Computed values

ordered W0.5Mo0.5N [Imm2] / PBEsol / volume 10.0 A^3/atom
ordered Si0.875Ge0.125 [P-43m] / Tersoff (force field) / volume 20.3 A^3/atom
NbMoAs2 [Imm2] / LDA / volume 16.1 A^3/atom
TaW2 [Fmmm] / SevenNet-l3i5 (machine-learned potential) / volume 16.8 A^3/atom
Sc2CSe [P3m1] / PBE / volume 21.4 A^3/atom
Cu7Au2Zn3 [P321] / PBE / volume 13.6 A^3/atom
Sb2SeTe2 [R3m] / r2SCAN+D4 / volume 30.9 A^3/atom; vs experiment: Sb2SeTe2 (R-3m): volume 30.32 Å³/atom (302 K, diffraction)
Sn3Ge8Si3 [Cm] / GFN1-xTB (tight binding) / volume 25.2 A^3/atom
MgCoNi2C [P4/mmm] / PBEsol / volume 10.6 A^3/atom
IrCo3Ni2 [P-3m1] / PBEsol / volume 11.3 A^3/atom
PdPtTe2 [P21/m] / PET-OMat-S (machine-learned potential) / volume 23.8 A^3/atom
PtNiCuAl2 [P3m1] / SevenNet-0 (machine-learned potential) / volume 14.8 A^3/atom
LuNi2B2C [I4/mmm] / PET-OMat-S (machine-learned potential) / volume 10.5 A^3/atom
rutile-type SiO2 / PET-OMat-S+D3(BJ) (machine-learned potential) / volume 7.9 A^3/atom; vs experiment: volume 7.75 Å³/atom (diffraction)
Si12C10SnGe [Amm2] / r²SCAN / volume 11.8 A^3/atom
AuCuIn8 [C222] / PET-OMAD-S (machine-learned potential) / volume 23.3 A^3/atom
ordered Ta0.25Nb0.75N [Imm2] / PET-MAD-S 1.6 (machine-learned potential) / volume 10.9 A^3/atom
ScTaO4 [Pc] / LDA / volume 10.4 A^3/atom
rock-salt HfN [Fm-3m] / PBEsol / volume 11.4 A^3/atom; vs experiment: volume 11.53 Å³/atom (diffraction)
ScAl2P3 [P-6m2] / PBE / volume 17.2 A^3/atom
Sc5GaN6 [P2/m] / PBE / volume 11.3 A^3/atom
Cd3Se2S [Cc] / PBEsol / volume 26.9 A^3/atom
wurtzite AlN [P63mc] / PBE+D3(BJ) / volume 10.5 A^3/atom; vs experiment: volume 10.43 Å³/atom (diffraction)
ordered Ga0.5Al0.5N [R3m] / PET-MAD-S 1.6 (machine-learned potential) / volume 10.9 A^3/atom